Computed values

Task: estimate the DFT-r2SCAN result for orthorhombic titanium vanadium molybdenum nitride Ti<sub>2</sub>VMoN<sub>2</sub> in Imm2, #44.
Answer: atomic volume 11.9 Å3/atom

Task: estimate the MACE-MPA-0 (machine-learned potential) result for tetragonal BiCuSeO in P4/nmm, #129.
Answer: atomic volume 17.8 Å3/atom

Task: estimate the MACE-MPA-0 (machine-learned potential) result for monoclinic In<sub>3</sub>Ga<sub>2</sub>Te<sub>3</sub>Se<sub>2</sub> in C2/m, #12.
Answer: atomic volume 27.2 Å3/atom

Task: estimate the PBE+D3(BJ) result for W3MoSTe7 in Pm.
Answer: atomic volume 23.6 Å3/atom

Q: What does MACE-MPA-0 (machine-learned potential) give for IrGa3 in P42/mnm?
A: The atomic volume is 18.0 Å3/atom.

Task: estimate the MACE-MPA-0 (machine-learned potential) result for CdMnTe2 in P-3m1 (remark: not the ground state).
Answer: atomic volume 27.1 Å3/atom

Task: estimate the DFT-PBEsol result for trigonal InAl<sub>2</sub>N<sub>2</sub>As in P3m1, #156.
Answer: atomic volume 15.7 Å3/atom

Q: What does PET-MAD-S 1.6 (machine-learned potential) give for monoclinic KRbY<sub>2</sub>Cd<sub>2</sub>As<sub>4</sub> in Cm, #8?
A: The atomic volume is 27.2 Å3/atom.

Q: What does MACE-MPA-0 (machine-learned potential) give for MgZnSn2O6 in R3?
A: The atomic volume is 11.8 Å3/atom.

Task: estimate the DFT-PBE result for zinc-blende CdTe in F-43m.
Answer: atomic volume 36.4 Å3/atom
Measurements on CdTe (F-43m) find a volume of 34.01 Å³/atom (diffraction).

Q: What does PET-OMAD-S (machine-learned potential) give for trigonal indium gallium phosphide In<sub>2</sub>GaP<sub>3</sub> in P3m1, #156?
A: The atomic volume is 23.6 Å3/atom.

Task: estimate the MACE-MPA-0 (machine-learned potential) result for orthorhombic Ga<sub>3</sub>PAs<sub>2</sub> in Imm2, #44.
Answer: atomic volume 22.6 Å3/atom